Computed values

Ti2AlN in R3m | DFT (r2SCAN) | electrical resistivity at 300 K 18.2 μΩ cm; vs measured: Ti2AlN (MAX phase, P63/mmc): resistivity = 25 μΩ cm (300 K, residual resistivity ratio 8.5)
VWCN in #38 | DFT (PBEsol) | electrical resistivity at 300 K 17.0 μΩ cm
Ti3Nb3Au2 in #155 | DFT (r2SCAN) | electrical resistivity at 300 K 63.0 μΩ cm
BaAuSiGe2 in #107 | DFT (r2SCAN) | electrical resistivity at 300 K 20.3 μΩ cm
B2 ruthenium aluminide, -0.5% (110) biaxial strain | DFT (r2SCAN) | electrical resistivity at 300 K 6.7 μΩ cm; vs measured: unstrained RuAl (Pm-3m): resistivity = 14.3 μΩ cm (polycrystal, 300 K, van der Pauw)
NiCuAs in #216 | DFT (PBEsol) (remark: doubtful) | electrical resistivity at 300 K 29.0 μΩ cm
MgTi2Sn in #123 | DFT (r2SCAN) | electrical resistivity at 300 K 26.4 μΩ cm
Nb3CN2 in Cm | DFT (r2SCAN) | electrical resistivity at 300 K 24.8 μΩ cm
WNbMo6 in #38 | DFT (PBEsol) | electrical resistivity at 300 K 4.9 μΩ cm
RuNi3Al4 in #229 | DFT (PBEsol) | electrical resistivity at 300 K 12.5 μΩ cm
hcp aluminum in #194 | DFT (PBEsol) | electrical resistivity at 300 K 2.7 μΩ cm; vs measured: Al (Fm-3m): resistivity = 2.655 μΩ cm (293 K, 99.99+% pure)
Ti2TaMo3 in #156 | DFT (r2SCAN) | electrical resistivity at 300 K 23.7 μΩ cm
Y2Sc in Cmcm | DFT (r2SCAN) | electrical resistivity at 300 K 88.9 μΩ cm
NbPdAl in P63/mmc, on the lattice of NbPdGa | DFT (PBEsol) | electrical resistivity at 300 K 39.2 μΩ cm
MoZn2Ga in #123 | DFT (r2SCAN) | electrical resistivity at 300 K 38.3 μΩ cm
Sr2AuCu in #38 | DFT (r2SCAN) | electrical resistivity at 300 K 16.4 μΩ cm
orthorhombic nickel monosilicide in #62 | DFT (PBEsol) | electrical resistivity at 300 K 8.8 μΩ cm; vs measured: resistivity = 10.5 μΩ cm (298 K)
LiCu6In in #187 | DFT (r2SCAN) | electrical resistivity at 300 K 5.7 μΩ cm
ZrTaP in P-62m | DFT (PBEsol) (remark: doubtful) | electrical resistivity at 300 K 170.6 μΩ cm
Hf2TiC2 in #166 | DFT (PBEsol) | electrical resistivity at 300 K 18.1 μΩ cm
TaNi2P2 in #164 | DFT (r2SCAN) | electrical resistivity at 300 K 22.6 μΩ cm
Ag3Al in R-3m | DFT (r2SCAN) | electrical resistivity at 300 K 5.3 μΩ cm; vs measured: Ag3Al (P4332): resistivity = 36.4 μΩ cm (298 K, printed as conductivity)
Nb4MoAl in P4/mmm | DFT (PBEsol) | electrical resistivity at 300 K 20.4 μΩ cm
Sc2N in #141 | DFT (PBEsol) | electrical resistivity at 300 K 75.1 μΩ cm
CoPtGe2Si2 in #166 | DFT (r2SCAN) | electrical resistivity at 300 K 21.1 μΩ cm
BaMgPt2In in #119, using the BaMgPt2Al cell parameters | DFT (r2SCAN) | electrical resistivity at 300 K 15.6 μΩ cm
Hf2Se in P63/mmc | DFT (PBEsol) | electrical resistivity at 300 K 55.5 μΩ cm
Y2RuSi in #123, using the Y2RuAl cell parameters | DFT (r2SCAN) | electrical resistivity at 300 K 18.2 μΩ cm
CsCl-type RhZn, using the RhAl cell parameters | DFT (PBEsol) | electrical resistivity at 300 K 5.1 μΩ cm
Sc4SnB2Se in P-6m2 | DFT (PBEsol) | electrical resistivity at 300 K 62.5 μΩ cm
NbMo2 in #129 | DFT (r2SCAN) | electrical resistivity at 300 K 5.9 μΩ cm
Ti3MoSi2 in Cmmm | DFT (PBEsol) | electrical resistivity at 300 K 53.1 μΩ cm